DFT results

LaRh3 in #166, at a pressure of 6 GPa by GGA-PBEsol -> change in volume -3.265 %
ordered ZnS0.5Te0.5 in #156 by Stillinger-Weber (force field) -> elastic constant C44 26.09 GPa, Poisson's ratio (Hill average) 0.341, longitudinal speed of sound in a polycrystal 5.371 km/s, transverse speed of sound in a polycrystal 2.640 km/s, elastic Debye temperature 305.5 K
AuK4Ni6Si2 in #166 by GGA-PBE -> volume 20 Å³ per atom
GaS in #166 by LDA -> volume 21 Å³ per atom; vs measured: GaS (P63/mmc): volume 21.57 Å³/atom (diffraction)
α-GeS in Pnma by revTPSS -> volume 19 Å³ per atom; vs measured: volume 20.54 Å³/atom (diffraction)
S5V2 in #65 by TPSS -> theoretical band gap 0.0 eV
Fe2TiV in #123 by MACE-MPA-0 (machine-learned potential) (remark: without LO-TO splitting) -> highest zone-center phonon 325 cm⁻¹
β-MoSi2 in #180 by PW91 -> volume 14 Å³ per atom; vs measured: MoSi2 (I4/mmm): volume 13.42 Å³/atom (diffraction)
HfO8TiZr2 in #8, +1.5% biaxial strain parallel to (010), zero out-of-plane strain by PET-OMat-S+D3(BJ) (machine-learned potential) -> energy relative to the unstrained cell 7.543 meV/atom, mean in-plane stress, positive in tension 5.724 GPa
B1 CaS, at a pressure of 1.5 GPa by HSE06 -> theoretical smallest direct gap 4.497 eV; vs measured: CaS (NaCl type, Fm-3m) at ambient pressure: smallest direct gap 5.34 eV (single crystal, 2 K, direct gap at X point)
InAl3O6 in R3 by r²SCAN -> formation energy -2.9 eV per atom
AuCu3 in R-3m by GGA-PBEsol -> lattice constant a 2.694 Å, lattice constant c 24.96 Å, density 12.31 g/cm³, mean distance to the nearest neighbour 2.540 Å
AsPPbSn in #160 by GGA-PBE -> density 5.951 g/cm³, mean distance to the nearest neighbour 2.713 Å, lattice constant a 4.741 Å, lattice constant c 18.57 Å, mean distance from the As site to its 4 nearest neighbours 2.804 Å
CdMgSSe in #160 by GGA-PBEsol -> formation energy -1.0 eV per atom
RuIrSi4 in R-3m by GGA-PBEsol -> density of states within about 0.2 eV of the Fermi level 0.544 states/eV per atom
CdMgO6Sn2 in #146, (0001) biaxial strain, ε = -2% by GGA-PBE -> hole mass (harmonic mean over directions) 2.051 m_e
PbZn2SSe2 in P-3m1 by GGA-PBEsol -> density of states within about 0.2 eV of the Fermi level 0.074 states/eV per atom
NNb in #186 by r²SCAN -> bulk modulus 239 GPa; vs measured: NNb (hexagonal epsilon-NNb, P63/mmc): bulk modulus 360 GPa (powder, synchrotron XRD in diamond-anvil cell)
O3SiZn in #72, relaxed from Ibam by GGA-PBEsol -> volume 14 Å³ per atom; vs measured: O3SiZn (C2/c): volume 11.05 Å³/atom (diffraction)
AgO6SbTi2 in #146 by CHGNet 0.3.0 (machine-learned potential) -> volume 13 Å³ per atom
Ba2O6SnZr in #123, +1% strain along [100], no Poisson relaxation by GGA-PBEsol -> energy relative to the unstrained cell 1.125 meV/atom, uniaxial stress, positive in tension 2.869 GPa
KLi2AuO2 in Imm2 by vdW-DF-C09 -> volume 15 Å³ per atom
BiInSnTe4, nanosheet, biaxial in-plane strain ε = -0.75% by GGA-PBE -> mean distance to the nearest neighbour 3.056 Å, height between the outermost atoms 11.06 Å, shortest distance from In to its first shell of neighbours 2.909 Å, longest distance from In to its first shell of neighbours 3.214 Å
Al2LaLuO6 in #164 by r²SCAN -> formation energy -3.5 eV per atom